DFT results

monoclinic ScBiS$_{3}$ in P2$_{1}$/m by HISS+SOC => computed smallest direct gap 1.986 eV
K2MgH4 in I4/mmm by HSEsol => computed smallest direct gap 4.735 eV
InGeTe3 in P-31m, sheet, 1 layer by HSE06+D3(BJ) => computed smallest direct gap 1.644 eV
rhombohedral Sn$_{2}$HfSiO$_{6}$ in R3, two-dimensional structure, 4 layers by HSEsol => computed smallest direct gap 3.754 eV
monoclinic Sc$_{3}$NO$_{3}$(010) surface in P2$_{1}$/m, 6.3 Å film by HSE12 => computed smallest direct gap 4.363 eV
tetragonal InAs (indium arsenide) in P4$_{2}$/mnm, (001) surface plane, 8.6 Å film by WC => computed smallest direct gap 0.675 eV; vs observed: InAs (F-43m): band gap 0.42 eV (at 2 K, by photoluminescence, on a single crystal)
LiAuS2 in C2/m, (110) surface, 12.6 Å film by HSE06 => computed smallest direct gap 1.591 eV
trigonal InGeO$_{3}$ in P$\bar{3}$1m by HSE06 => computed smallest direct gap 3.031 eV
rhombohedral Pb$_{5}$Se$_{2}$Te$_{3}$(11$\bar{2}$0) surface in R$\bar{3}$m, 4.5 Å film by HSE06 => computed smallest direct gap 1.823 eV
orthorhombic K$_{2}$CdO$_{2}$ in Pbcn by HSE06 => computed smallest direct gap 2.742 eV
orthorhombic AgInTe$_{2}$ (silver indium telluride) in Pna2$_{1}$, (010) surface plane, 13.6 Å film by HSE06 => computed smallest direct gap 1.638 eV; vs observed: bulk AgInTe2 (I-42d): smallest direct gap 1.12 eV (300 K, absorption)
rhombohedral CuCoS$_{2}$(11$\bar{2}$0) surface in R$\bar{3}$m, 11.6 Å film by r2SCAN+rVV10 => computed smallest direct gap 0.392 eV
monoclinic BiSb$_{3}$Te$_{6}$(010) surface in P2$_{1}$/m, 8.5 Å film by HSE06 => computed smallest direct gap 1.092 eV; vs observed: bulk BiSb3Te6 (alloy, R-3m): band gap 0.17 eV (FTIR absorption edge)
monoclinic LaYO$_{4}$(010) surface in Cm, 5.9 Å film by HISS => computed smallest direct gap 4.473 eV
tetragonal AuTlS$_{2}$(100) surface in P4/mbm, 14.8 Å film by HSE06 => computed smallest direct gap 1.508 eV
orthorhombic Mg$_{2}$HgZn$_{2}$Te$_{5}$(100) surface in Imm2, 8.9 Å film by HISS => computed smallest direct gap 2.825 eV